Simulation summary

bcc Li by PET-OMat-S (machine-learned potential) => bulk modulus 13 GPa [measured: bulk modulus = 11.5 GPa (compressibility)]
Mg2ZnIn8 (P4/mmm), neutral Zn-on-Mg antisite, 33-atom cell, from the pure elements by SevenNet-0 (machine-learned potential) => formation energy 0.47 eV
(100) CaMgP surface (I4/mmm, tetragonal), d_slab = 6.1 Å by PBEsol => work function 3.43 eV
NbI5 (P21/c, monoclinic), Zr(Nb), x_Zr = 25% by HSE06+D3(BJ) => computed widest gap near the Fermi level 1.006 eV, computed gap between filled and empty levels 0.000 eV [measured: undoped NbI5 (phase not stated): band gap = 1.0 eV]
Pd5Au2Cu (Pbam), Ni substituting for Pd (site 3 of 3), 1 in 20 by r2SCAN => substitution energy 0.27 eV
Nb3V2C2N3 (P3m1, trigonal), neutral Va(Nb) (site 3 of 3), 40-atom cell, μ_i = μ_i(pure element) by HSE06 (remark: doubtful: it includes the strain energy of another functional's geometry) => formation energy 4.14 eV
(010) Ba2CN2Br2 surface (C2/m, monoclinic), d_slab = 6.9 Å by r²SCAN+SOC => ionization potential 4.59 eV
Na3AsS4 (Pmn21, orthorhombic) by PBEsol (remark: doubtful: two programs disagree under PBEsol) => refractive index at 193 nm 1.687
Ca2Pd3Pt3Al4 (Cmmm, orthorhombic) by SevenNet-0 (machine-learned potential) => bulk modulus 122 GPa
Bi (P63/mmc, hexagonal) by GAM (remark: doubtful: it relaxed to a cell whose proportions differ from the given one's by over 8%) => density of states within about 0.2 eV of the Fermi level 0.253 states/eV per atom, mean Fermi velocity 1.712 10⁵ m/s
CrRh2 (P63/mmc, hexagonal) by HSE06 => computed band gap 0.00 eV
pyrite-type MgO2 by HSE06 => computed widest gap near the Fermi level 6.561 eV, computed gap between filled and empty levels 6.561 eV [measured: MgO2 (Pa-3): optical gap = 4.41 eV (nanostructure, UV-Vis absorption)]
Y5HfN6 (C2/m), (010) surface, 5.1 Å film by HSE12s => work function 2.23 eV
Ir2PtAl3 (P4/mmm, tetragonal) by PET-OMat-S (machine-learned potential) => bulk modulus 207 GPa
(10-11) Au4InGa2 surface (R-3m, rhombohedral), d_slab = 3.6 Å by r2SCAN => surface energy 0.61 J/m²
Mg14MnGa (P-6m2, hexagonal), neutral Mn(Mg) (next to 12 Mg), 48-atom cell, μ_i = μ_i(pure element) by r2SCAN => formation energy 0.15 eV
Sc4C3 (I-43d, cubic), As(C), 1 out of 12 by HSE06 => computed widest gap near the Fermi level 0.791 eV, computed gap between filled and empty levels 0.000 eV
antiperovskite Co4N by r2SCAN => density of states within about 0.4 eV of the Fermi level 0.869 states/eV per atom, spin polarisation near the Fermi level -78.70 %, largest spin moment on one atom 2.108 μB [measured: Co4N (Pm-3m): ordered moment = 1.48 μB (film, for Co, 300 K, XMCD)]
MoI3 (Pmmn, orthorhombic), neutral Mo(I) (site 2 of 4), 32-atom simulation cell, Mo-rich chemical potentials by HSE06 (remark: doubtful: it includes the strain energy of another functional's geometry) => formation energy 3.90 eV
ScPdAuAg (I-4m2, tetragonal), neutral Vac(Pd), 32-atom cell, μ_i = μ_i(pure element) by r2SCAN => formation energy 1.85 eV
InZnVF6 (P312, trigonal) by r2SCAN => net magnetic moment 0.22 μB per atom
Zn2SiO4 (I-42d, tetragonal) by SevenNet-0 (machine-learned potential) => volume 11.8 Å³ per atom [measured: Zn2SiO4 (R-3): volume = 12.52 Å³/atom (diffraction)]
In3GaP3Sb (Amm2), (010) surface, 8.4 Å film by PBEsol => ionization potential 4.57 eV
CaZnAl (C2/m, monoclinic), Cd(Zn), 1 out of 12 by PBEsol => substitution energy 0.03 eV